compound, space group, method, result, measured
trigonal Li2BaTe2, "P-3m1, no. 164", TASK, theoretical difference between the minimum direct gap and the fundamental gap with the TASK functional 0.41 eV, -
tetragonal Fe4Ir, "I4/m, no. 87", r2SCAN, net magnetic moment μ 2.40 μB/atom, -
monoclinic Fe2In2S5, "P2/c, no. 13", r2SCAN+rVV10, B_0 42 GPa, -
delafossite CuCoO2, -, r2SCAN, V/N 9.8 Å^3/atom, volume 10.05 Å³/atom (diffraction)